Simulation summary

Compound, Space group, Case, experiment, Functional, Result
SnGeSi4N8, #6, -, -, MACE-MPA-0 (machine-learned potential), lowest zone-center optical phonon frequency (negative if imaginary) 95.21 cm^-1
In2GaP3, #44, "ε_[010] = -1.6%, uniaxial", -, PBEsol, lowest zone-center optical phonon frequency (negative if imaginary) 65.45 cm^-1
BaB6, #221, -, -, PBE, lowest zone-center optical phonon frequency (negative if imaginary) 182.5 cm^-1
Pb4ZnSe5, I4/mmm, -, -, GFN1-xTB (tight binding), lowest zone-center optical phonon frequency (negative if imaginary) 22.22 cm^-1
alpha-GeTe, R3m, "+1.6% biaxial strain in the (11-20) plane, other dimensions held", -, PET-OMat-S (machine-learned potential), lowest zone-center optical phonon frequency (negative if imaginary) 98.36 cm^-1
anatase TiO2, #141, under biaxial strain of -3% in the (110) plane, -, PET-OMat-S (machine-learned potential), lowest zone-center optical phonon frequency (negative if imaginary) 101.8 cm^-1
CaGa2P2, #194, -, -, revPBE, lowest zone-center optical phonon frequency (negative if imaginary) 55.89 cm^-1
WMoS4, P-6m2, +1% uniaxial strain along [1-100], -, PBE+D3(BJ), lowest zone-center optical phonon frequency (negative if imaginary) 32.12 cm^-1; average electronic part of the relative permittivity 12.22; long-wavelength index of refraction (isotropic average) 3.496
AlB2-type YB2, -, -, -, PBE, lowest zone-center optical phonon frequency (negative if imaginary) 347.5 cm^-1
lonsdaleite (C), -, -, -, r2SCAN, lowest zone-center optical phonon frequency (negative if imaginary) 539.8 cm^-1
ZnSn5O6, Cm, -, -, MACE-MPA-0 (machine-learned potential), lowest zone-center optical phonon frequency (negative if imaginary) 38.78 cm^-1
BaAl4, #139, under biaxial strain of +4.5% in the (001) plane, -, PET-MAD-S 1.6 (machine-learned potential), lowest zone-center optical phonon frequency (negative if imaginary) 92.06 cm^-1
CaCr2O4, Imma, -, -, PBEsol, lowest zone-center optical phonon frequency (negative if imaginary) 142.5 cm^-1
Sc2InN3, #164, "ε_[0001] = +2%, uniaxial", -, r2SCAN, lowest zone-center optical phonon frequency (negative if imaginary) 115.7 cm^-1; average electronic part of the relative permittivity 8.444; long-wavelength index of refraction (isotropic average) 2.906; ne − no -0.009
MgZnSe2, #186, -, -, PBE, lowest zone-center optical phonon frequency (negative if imaginary) 34.33 cm^-1; average electronic part of the relative permittivity 5.882
CdI2-type HfS2, -, "ε_[1-100] = +2%, uniaxial", "unstrained HfS2 (P-3m1): electronic permittivity = 6.2 (in the basal plane), refractive index = 2.49", PBE+D3(BJ), lowest zone-center optical phonon frequency (negative if imaginary) 145.5 cm^-1; average electronic part of the relative permittivity 8.831; long-wavelength index of refraction (isotropic average) 2.972
Pb3C2Ge, #44, -, -, vdW-DF-C09, lowest zone-center optical phonon frequency (negative if imaginary) 40.84 cm^-1
HfZrSe4, #119, -, -, PET-OMat-S (machine-learned potential), lowest zone-center optical phonon frequency (negative if imaginary) 27.22 cm^-1
SnCSi2O8, #143, -, -, MACE-MPA-0+D3(BJ) (machine-learned potential), lowest zone-center optical phonon frequency (negative if imaginary) -108.4 cm^-1
tetragonal PbTiO3, -, "ε_[100] = +1.2%, uniaxial", "unstrained PbTiO3 (P4mm): electronic permittivity = 7 (300 K), refractive index = 2.668 (ceramic, at 633 nm, 300 K, ellipsometry)", PBE, lowest zone-center optical phonon frequency (negative if imaginary) 94.22 cm^-1; average electronic part of the relative permittivity 6.171; long-wavelength index of refraction (isotropic average) 2.484
Cd2SeTe, R3m, -, -, r²SCAN+rVV10, lowest zone-center optical phonon frequency (negative if imaginary) 28.34 cm^-1
InGaN2, #156, -, -, GFN1-xTB (tight binding), lowest zone-center optical phonon frequency (negative if imaginary) 78.75 cm^-1
TaHf2NbSi4, #47, -, -, MACE-MPA-0 (machine-learned potential), lowest zone-center optical phonon frequency (negative if imaginary) -65.18 cm^-1
EuGe2-type CaSi2, -, "-2.25% (11-20) biaxial strain, out-of-plane dimension fixed", -, LDA, lowest zone-center optical phonon frequency (negative if imaginary) 204.7 cm^-1
GaSc6AlN8, #25, -, -, MACE-MPA-0 (machine-learned potential), lowest zone-center optical phonon frequency (negative if imaginary) -88.18 cm^-1
GaP, #166, under biaxial strain of +0.5% in the (11-20) plane, -, PBEsol, lowest zone-center optical phonon frequency (negative if imaginary) 70.29 cm^-1
TiAl2, Cmmm, +2.4% uniaxial strain along [100], -, optB88-vdW, lowest zone-center optical phonon frequency (negative if imaginary) 189.9 cm^-1
c-BP, -, under biaxial strain of +3% in the (001) plane, -, PBEsol, lowest zone-center optical phonon frequency (negative if imaginary) 770.1 cm^-1
Si3C5, #215, -, -, PBEsol, lowest zone-center optical phonon frequency (negative if imaginary) 374.0 cm^-1
K2NaFeF6, Fm-3m, -, -, PBE, lowest zone-center optical phonon frequency (negative if imaginary) -46.32 cm^-1
HfZrO4, #115, "ε_[001] = +1.2%, uniaxial", -, PBEsol, lowest zone-center optical phonon frequency (negative if imaginary) 88.48 cm^-1; average electronic part of the relative permittivity 5.338
InGaTiAs3, #156, -, -, SevenNet-0 (machine-learned potential), lowest zone-center optical phonon frequency (negative if imaginary) 35.69 cm^-1